DFT results

At the r²SCAN level, Ti2MnFe3 [R-3m] shows a bulk modulus of 131 GPa.
According to r2SCAN+U, orthorhombic Cd$_2$CuO$_3$ [Immm] has a bulk modulus of 147 GPa.
At the r²SCAN level, monoclinic Mo$_5$Co$_2$N$_8$ [P2/m] shows a bulk modulus of 275 GPa.
At the r²SCAN level, orthorhombic RuGdO$_4$ [Pca2$_1$] shows a bulk modulus of 164 GPa.
According to r²SCAN, tetragonal GeSi$_2$O$_6$ [P4$_2$/mnm] has a bulk modulus of 291 GPa.
According to r²SCAN, triclinic AlMn$_3$La$_3$SrSi$_4$B$_{12}$ [P1] has a bulk modulus of 119 GPa.
At the r²SCAN level, cubic Cu$_2$PdRh [Fm$\bar{3}$m] shows a bulk modulus of 191 GPa.
According to r²SCAN, orthorhombic Ca$_3$AsN [Pnma] has a bulk modulus of 65 GPa.
According to r²SCAN, rhombohedral Co$_4$Fe$_3$ [R$\bar{3}$] has a bulk modulus of 200 GPa.
As measured, Hf3N4 (I-43d) has a bulk modulus of 227 GPa (powder, compression measurements). At the r²SCAN level, cubic hafnium(IV) nitride shows a bulk modulus of 216 GPa.
Measurements on MgF2 (P42/mnm) find a bulk modulus of 99.1 GPa. According to r²SCAN, hexagonal magnesium fluoride [P$\bar{6}$m2] has a bulk modulus of 82 GPa.
According to r²SCAN, trigonal Zn$_2$Mn$_2$C [P$\bar{3}$m1] has a bulk modulus of 133 GPa.
Measurements on CaTe (Fm-3m) find a bulk modulus of 42 GPa (powder). At the r²SCAN level, CaTe [P63/mmc] shows a bulk modulus of 40 GPa.
At the r2SCAN+U level, tetragonal MoZrBa$_2$O$_6$ [I4/mmm] shows a bulk modulus of 169 GPa.
At the r²SCAN level, LiCo6P4 [P-6m2] shows a bulk modulus of 211 GPa.
At the r²SCAN level, Zn2Co3IrS8 [P-43m] shows a bulk modulus of 118 GPa.
As measured, CoSi (P213) has a bulk modulus of 207 GPa. At the r²SCAN level, monoclinic cobalt monosilicide [C2/m] shows a bulk modulus of 214 GPa.
At the r²SCAN level, tetragonal ZnCu$_2$I$_4$ [I$\bar{4}$2m] shows a bulk modulus of 23 GPa.
When MnO (manganosite, Fm-3m) is measured, the bulk modulus is 162 GPa (powder, isothermal, static compression). At the r2SCAN+U level, MnO [Pca21] shows a bulk modulus of 112 GPa.
At the r²SCAN level, monoclinic Fe$_{14}$Ni$_{10}$MgO$_{32}$ [C2/m] shows a bulk modulus of 195 GPa.
At the r²SCAN level, fluorite-type nickel disilicide shows a bulk modulus of 163 GPa.
At the r2SCAN+rVV10 level, Ga4SnSb2Se [I-42m] shows a bulk modulus of 53 GPa.
At the r2SCAN+rVV10 level, tetragonal CaBaCl$_4$F$_{16}$ [I$\bar{4}$] shows a bulk modulus of 32 GPa.
According to r²SCAN, orthorhombic Nb$_5$HfSc$_3$ZnN$_{10}$ [C222$_1$] has a bulk modulus of 280 GPa.